We ran Tersoff (force field) on SiGe₇ in Amm2, orthorhombic (ε_[010] = -1%, uniaxial) and found that its volume is 22.1 Å³/atom. We ran PET-OMAD-S (machine-learned potential) on Hg₂GeSe₄ in C2, monoclinic and found that its volume is 26.0 Å³/atom. Experiment gives Hg2GeSe4 (I-4) a volume of 25.93 Å³/atom (diffraction). When elpasolite cesium sodium yttrium chloride is calculated with HSE06, the calculated band gap is 6.60 eV. We ran GFN1-xTB (tight binding) on CSi₅N₈ in R3̄m, rhombohedral and found that its mean electron effective mass is 0.52 m_e. When MgNiFe₄O₈ in R3m, rhombohedral (under biaxial strain of -0.8% in the (0001) plane) is calculated with r2SCAN (remark: not the ground state), the strain normal to the (0001) plane is 0.737 %. We ran PBE on In2AlP2As in P3m1 (at 2 GPa) (remark: doubtful) and found that its static dielectric constant is 13.2. We ran PBEsol on KRbAu₂O₄ in Amm2, orthorhombic and found that its volume is 20.6 Å³/atom. We ran LDA on In₃NAsSb in P3m1, trigonal (ε_biax = +1.6% in the (0001) plane, all other strains zero) (remark: doubtful: it includes the strain energy of another functional's geometry) and found that its energy relative to the unstrained cell is 10.14 meV/atom.